## Cu2PSe4 [I-42m], (101) surface, 4.8 Å film
optB86b-vdW results
work function Φ: 5.53 eV

## Ti2Ru3Al [P4/mmm]
HSE06 hybrid DFT results
N(E) within ~0.2 eV of E_F: 0.250 states/eV per atom

## Ir3Pt [P4/mmm], palladium substituting for platinum (Pd_{Pt}), 1 in 8
r²SCAN+rVV10 results
N(E) within ~0.4 eV of E_F: 1.002 states/eV per atom

## SrSnCdSb2 [Cmc2_1]
PET-OMat-S (machine-learned potential) results
Voigt–Reuss–Hill shear modulus: 16.34 GPa
aggregate Young's modulus Y (VRH): 42.39 GPa
frequency of the highest optical mode at Γ in the computed cell: 134.5 cm⁻¹
ν (Hill average): 0.297
longitudinal sound velocity v_l (polycrystalline): 3.088 km s⁻¹
transverse acoustic velocity v_T in polycrystalline form: 1.660 km s⁻¹

## Sc4Rh2CoNi [C2/m]
DFT (PBEsol) results
volume per atom: 15.6 Å³/atom

## MgTiIrGa [F-43m], (110) surface, 10.9 Å film
DFT (PBEsol) results
work function Φ: 4.05 eV

## PrAlGe [I4_1md]
PBEsol+SOC results
net spin moment: 0.74 μB/atom
measured: net moment = 0.767 μB/atom (along c, at a low temperature, from the magnetisation, on a single crystal)

## SrAu6Ga2 [C2/m], neutral gold-site vacancy (V_{Au}) (9-fold site), 36-atom cell, from the pure elements
HSE06 hybrid DFT results
remark: doubtful: it includes the strain energy of another functional's geometry
formation energy E_f: 0.53 eV

## ordered Ga0.25Al0.75P0.25As0.75 [P3m1], neutral arsenic-site vacancy (V_{As}) (next to 3 Al and 1 Ga), 32-atom cell
TASK results
remark: doubtful
net spin magnetization integrated over the cell: 1.007 μ_B

## Zr2Ru3NiSi2Ge [Amm2]
LAK results
N(E) within ~0.4 eV of E_F: 0.543 states/eV per atom

## Mg2CeNi9 [R-3m], iron substituting for nickel (Fe_{Ni}) (site 1 of 3), 1 in 36
r2SCAN meta-GGA results
N(E) within ~0.4 eV of E_F: 0.948 states/eV per atom
spin polarisation of the electronic states near the Fermi level: -45.68 %
largest on-site spin moment: 2.875 μ_B

## VNi2Al [P4/mmm], (110) surface, 9.3 Å film
HSE06 hybrid DFT results
remark: doubtful: the cells may be in different spin or electronic states, so their differences needn't come from the stated change
N(E) within ~0.2 eV of E_F: 0.584 states/eV per atom

## Y4CuZn2Ga [R-3m], (11-20) surface, 7.4 Å film
HSE06 hybrid DFT results
remark: doubtful: it includes the strain energy of another functional's geometry
surface energy per unit area: 1.11 J/m²

## In5N3As2 [R-3m]
r²SCAN+D4 results
calculated band gap E_g: 0.00 eV

## TiNb2Si6 [C222], As substituting for Si (next to 4 Nb, 9 Si and 1 Ti), 1 in 24
DFT (PBEsol) results
energy of substitution: 0.20 eV

## WV2O6 [P4_2/mnm], (001) surface, 8.6 Å film
BEEF-vdW results
work function Φ: 4.08 eV

## TiCu2Al [Fm-3m], Ga substituting for Ti, 1 in 8
PET-OMAD-S (machine-learned potential) results
energy of substitution: 1.03 eV

## Na2LaYTeS3 [Pm]
DFT (PBEsol) results
CBM effective mass: 0.52 m_e

## NbRu3Ni2Al4 [Amm2]
r2SCAN meta-GGA results
volume per atom: 13.3 Å³/atom

## PdAu2In [P4/mmm]
DFT (PBEsol) results
N(E) within ~0.4 eV of E_F: 0.397 states/eV per atom

## ZrTa2Ru4Ga [C2/m]
r²SCAN+rVV10 results
calculated band gap E_g: 0.00 eV

## HfPd5In4 [P4/mmm], (110) surface, 4.7 Å film
r2SCAN meta-GGA results
nearest-neighbor distance averaged over all atoms: 2.726 Å
film thickness t from the outermost nuclear positions: 2.886 Å
minimum atomic pair distance r_min: 2.648 Å

## trigonal KLiSO4, zinc substituting for lithium (Zn_{Li}), 1 in 6
r2SCAN meta-GGA results
net spin magnetization integrated over the cell: 1 μ_B
largest on-site spin moment: 0.178 μ_B

## La6SiP2Se3 [C2/m]
HSEsol results
N(E) within ~0.4 eV of E_F: 0.279 states/eV per atom